{"compound": "ordered Al0.5Ga0.5P0.5As0.25Sb0.25", "space_group": "Pmm2", "method": "PBEsol", "mean atomic volume [Å3/atom]": 22.9}
{"compound": "ordered Ti0.5Zr0.5SnBi", "space_group": "P4mm", "method": "r²SCAN+D3(BJ)-ATM", "mean atomic volume [Å3/atom]": 23.7}
{"compound": "CuPt2", "space_group": "I4/mmm", "method": "LDA", "mean atomic volume [Å3/atom]": 13.5}
{"compound": "Zr4CN", "space_group": "Cmmm", "method": "r2SCAN", "mean atomic volume [Å3/atom]": 16.6}
{"compound": "TaO", "space_group": "R-3m", "system": "at 4 GPa", "measured": "TaO (Fm-3m) at ambient pressure: volume 10.50 Å³/atom (diffraction)", "method": "LDA", "mean atomic volume [Å3/atom]": 10.4}
{"compound": "TlInPBi", "space_group": "Cc", "method": "r2SCAN", "mean atomic volume [Å3/atom]": 32.6}
{"compound": "Sr2BiSbO6", "space_group": "R-3", "system": "at 4 GPa", "method": "CHGNet 0.3.0 (machine-learned potential)", "mean atomic volume [Å3/atom]": 14.7}
{"compound": "chalcopyrite magnesium germanium diarsenide", "method": "PBEsol", "mean atomic volume [Å3/atom]": 24.6}
{"compound": "NiRuMo2", "space_group": "Pmmm", "method": "LDA", "mean atomic volume [Å3/atom]": 13.3}
{"compound": "ordered AlAs0.5Sb0.5", "space_group": "P-4m2", "method": "HSE06", "mean atomic volume [Å3/atom]": 26.0}
{"compound": "CuAgBr6", "space_group": "P312", "method": "SevenNet-l3i5 (machine-learned potential)", "remark": "doubtful: it relaxed to a cell whose proportions differ from the given one's by over 8%", "mean atomic volume [Å3/atom]": 26.9}
{"compound": "Sr2Ag", "space_group": "I4/mmm", "method": "BLYP", "mean atomic volume [Å3/atom]": 37.8}
{"compound": "Sn2Pb3CdSe4Te2", "space_group": "C2", "method": "PET-OMat-S (machine-learned potential)", "mean atomic volume [Å3/atom]": 30.0}
{"compound": "CdAg2SiSe2Te2", "space_group": "C2", "method": "PBEsol0", "mean atomic volume [Å3/atom]": 27.5}
{"compound": "4H-SiC", "space_group": "P63mc", "measured": "SiC (R3m): volume 10.36 Å³/atom (diffraction)", "method": "MEAM (force field)", "mean atomic volume [Å3/atom]": 10.4}
{"compound": "PdIn", "space_group": "Pm-3m", "system": "-1% biaxial strain in the (111) plane", "method": "LDA", "mean atomic volume [Å3/atom]": 16.7}
{"compound": "Rb4H4TeSSe2", "space_group": "Cm", "method": "HSE12s", "mean atomic volume [Å3/atom]": 30.8}
{"compound": "Ru3W", "space_group": "I4/mmm", "method": "SCAN+rVV10", "mean atomic volume [Å3/atom]": 13.9}
{"compound": "SnMgCuAgTe4", "space_group": "I-4", "system": "+1% uniaxial strain along [001]", "method": "PBEsol", "mean atomic volume [Å3/atom]": 31.0}
{"compound": "Zn6Se5S", "space_group": "P31m", "method": "PET-MAD-S 1.6 (machine-learned potential)", "mean atomic volume [Å3/atom]": 22.2}
{"compound": "In2CuAgSe4", "space_group": "I-4", "system": "at 4 GPa", "method": "SCAN+rVV10", "mean atomic volume [Å3/atom]": 24.3}
{"compound": "GaNaGeO4", "space_group": "I-4", "method": "HSE06", "mean atomic volume [Å3/atom]": 14.5}
{"compound": "ordered Sr0.5Ca0.5O", "space_group": "P4/nmm", "system": "2 + 2 superlattice", "method": "PET-MAD-S 1.6 (machine-learned potential)", "mean atomic volume [Å3/atom]": 15.6}
{"compound": "Cu8PtNi", "space_group": "P4/m", "system": "+1.6% biaxial strain in the (001) plane", "method": "PBEsol", "mean atomic volume [Å3/atom]": 11.7}
{"compound": "Mo4Nb3", "space_group": "R-3m", "method": "PBEsol", "mean atomic volume [Å3/atom]": 16.2}
{"compound": "ScTeSe", "space_group": "Cm", "method": "PBEsol", "mean atomic volume [Å3/atom]": 26.1}
{"compound": "CuMo", "space_group": "Pmma", "method": "HSE06", "mean atomic volume [Å3/atom]": 13.7}
{"compound": "Ba2Mg2TeSe3", "space_group": "Pm", "method": "PBEsol+D3(BJ)", "mean atomic volume [Å3/atom]": 27.0}
{"compound": "Ga2ZnCa", "space_group": "R-3m", "method": "PET-OMAD-S (machine-learned potential)", "mean atomic volume [Å3/atom]": 20.4}
{"compound": "Hf3MoW2N6", "space_group": "R32", "method": "HSE06", "mean atomic volume [Å3/atom]": 12.5}
{"compound": "ordered Zr2Ge0.5Si0.5", "space_group": "I422", "system": "-3% biaxial strain in the (100) plane", "method": "HSE06", "mean atomic volume [Å3/atom]": 18.8}
{"compound": "L12 titanium trialuminide", "method": "HSE06", "mean atomic volume [Å3/atom]": 15.5}